Computed values

r2SCAN+rVV10 run on YAl3C3 [#194] finished: average volume per atom = 12.5 Å³ per atom
DFT-r2SCAN run on sillimanite (Al2SiO5) [Pnma] finished: average volume per atom = 10.4 Å³ per atom [experiment: volume = 10.37 Å³/atom (diffraction)]
DFT-r2SCAN run on Ca2Ta3C5 [#10] finished: average volume per atom = 13.0 Å³ per atom
DFT-r2SCAN run on NaAgScInO4 [#11] finished: average volume per atom = 13.1 Å³ per atom
DFT-r2SCAN run on AgGaAl2P2S2 [#26] finished: average volume per atom = 20.9 Å³ per atom
DFT-r2SCAN run on Ta3ZnN [Cmcm] finished: average volume per atom = 14.2 Å³ per atom
DFT-r2SCAN run on HeHf18 [#187], ISPIN = 1 finished: average volume per atom = 21.5 Å³ per atom
DFT-r2SCAN run on magnesium titanium trioxide [#73] finished: average volume per atom = 10.3 Å³ per atom [experiment: MgTiO3 (R-3): volume = 10.26 Å³/atom (diffraction)]
DFT-HSE06 run on CsIr(SO4)2 [#148] finished: average volume per atom = 15.3 Å³ per atom
DFT-r2SCAN run on Sc7WN9 [#149] finished: average volume per atom = 11.6 Å³ per atom
DFT-r2SCAN run on La2OsC [#127] finished: average volume per atom = 26.5 Å³ per atom
DFT-PBEsol run on Ta13W6Pb [#139] finished: average volume per atom = 17.5 Å³ per atom
DFT-r2SCAN run on HoCoGa5 [#123] finished: average volume per atom = 16.7 Å³ per atom
DFT-r2SCAN run on GdCuGe24Si32P5H [P1] finished: average volume per atom = 20.8 Å³ per atom
DFT-r2SCAN run on Nb5GaAs2 [#140] finished: average volume per atom = 16.6 Å³ per atom
r2SCAN+U+rVV10 run on nickel(II) metavanadate [#12] finished: average volume per atom = 10.7 Å³ per atom [experiment: NiV2O6 (P-1): volume = 10.88 Å³/atom (diffraction)]
DFT-r2SCAN run on Nb49Ge23 [#6] finished: average volume per atom = 17.2 Å³ per atom
DFT-r2SCAN run on Na3Bi2O6 [#3] finished: average volume per atom = 14.6 Å³ per atom
DFT-HSE06 run on Cu2ZnTiS4 [I-42m] finished: average volume per atom = 19.2 Å³ per atom
DFT-r2SCAN run on CaScSiO4(OH) [#19], ISPIN = 1 finished: average volume per atom = 10.7 Å³ per atom
r2SCAN+D4 run on TaNb8C3P5SBr [#160] finished: average volume per atom = 15.2 Å³ per atom
r2SCAN+rVV10 run on Cs2TiS3 [#63] finished: average volume per atom = 30.6 Å³ per atom
DFT-r2SCAN run on VPt8 [#139] finished: average volume per atom = 15.0 Å³ per atom
DFT-r2SCAN run on BaPtZn [#198] finished: average volume per atom = 26.9 Å³ per atom